Simulation summary

## YFeO3 (space group Pm-3m, #221)
PBE+U results
remark: doubtful
V/N: 11.8 A^3/atom
observed: YFeO3 (Pnma): volume 11.19 Å³/atom (diffraction)